DFT results

| Compound | Symmetry | lab value | Functional | Remark | Enthalpy of formation [eV atom⁻¹] |
|---|---|---|---|---|---|
| Cu2GeSe3 | No. 36 | Cu2GeSe3 (Cc): formation enthalpy -173.9 kJ/mol (powder, 298 K, EMF with a solid Cu+ electrolyte) | DFT (r2SCAN) | - | -0.29 |
| PuI3 | No. 63 | formation enthalpy -133 kcal/mol (298 K) | SevenNet-0 (machine-learned potential) | doubtful: it includes the strain energy of another functional's geometry | -1.33 |
| Ba2Ti2PN3 | No. 74 | - | MACE-MPA-0 (machine-learned potential) | - | -1.15 |
| PtPdTe4 | No. 12 | - | hybrid DFT (HSE06) | doubtful: it includes the strain energy of another functional's geometry | -0.45 |
| VCr2Pt8 | No. 71 | - | DFT (LDA) | doubtful: it includes the strain energy of another functional's geometry | -0.16 |
| CaZnAl | Imm2 | - | DFT (r2SCAN) | - | -0.34 |
| Cs2TeCl4I2 | No. 139 | - | DFT (r2SCAN) | - | -1.38 |
| Ag3PdAu2Sn8 | No. 6 | - | PET-MAD-S 1.6 (machine-learned potential) | - | -0.06 |
| CrMo3C2N2 | No. 156 | - | DFT (r2SCAN) | - | -0.29 |
| YScCSe | R3m | - | PET-OMat-S (machine-learned potential) | - | -1.13 |
| Ba2MnSi3 | No. 69 | - | DFT (r2SCAN) | - | -0.41 |
| Bi2S3 | R-3c | Bi2S3 (Pnma): formation enthalpy -143.1 kJ/mol, or -0.2966 eV/atom (298 K, tabulated standard enthalpy of formation) | vdW-DF3-opt2 | doubtful: it includes the strain energy of another functional's geometry | -0.43 |
| Mg2GeSe4 | No. 121 | - | DFT-PBEsol | - | -0.77 |
| Rh2Cu2Zn3 | No. 166 | - | DFT (LDA) | doubtful: it includes the strain energy of another functional's geometry | -0.22 |
| Ni10Al2Se3S | No. 38 | - | DFT (LDA) | doubtful: it includes the strain energy of another functional's geometry | -0.43 |
| Hf2Zr2VSe10 | No. 12 | - | DFT (r2SCAN) | doubtful: it includes the strain energy of another functional's geometry | -1.39 |
| Al5PAsSb3 | Imm2 | - | DFT (LDA) | doubtful: it includes the strain energy of another functional's geometry | -0.25 |
| PdPtGe | No. 186 | - | PET-OMAD-S (machine-learned potential) | - | -0.49 |
| HfMoAs | No. 189 | - | r²SCAN+SOC | doubtful: it includes the strain energy of another functional's geometry | -0.75 |
| Sn3Pb3O8 | Pm | - | DFT (r2SCAN) | - | -1.16 |
| FeCo4Ni7 | No. 2 | - | DFT-PBEsol | - | -0.02 |
| ordered Be2Hf0.75Zr0.25 | No. 69 | - | hybrid DFT (HSE06) | - | -0.20 |
| SiGe | Cm | - | DFT-PBEsol | - | 0.02 |
| Au7CdAg2 | No. 12 | - | DFT (r2SCAN) | - | -0.10 |
| Ba5Mg4In4 | No. 12 | - | AM05 | doubtful: it includes the strain energy of another functional's geometry | -0.32 |
| Bi2S2Se | No. 166 | - | r²SCAN+D4 | - | -0.45 |
| AuSnBi | No. 216 | - | hybrid DFT (HSE06) | doubtful: it includes the strain energy of another functional's geometry | -0.01 |
| Nb2W2Mo3 | No. 12 | - | SG4 | doubtful: it includes the strain energy of another functional's geometry | -0.08 |
| MgRh2In | No. 63 | - | AM05 | - | -0.49 |
| ZnCd3Ge2Pb2As8 | No. 5 | - | DFT-PBEsol | - | 0.01 |
| MoW2VSe5Te3 | No. 6 | - | r²SCAN+D3(BJ) | - | -0.49 |
| Y3PdZn3Ge2 | P-62m | - | hybrid DFT (HSE06) | doubtful: it includes the strain energy of another functional's geometry | -0.86 |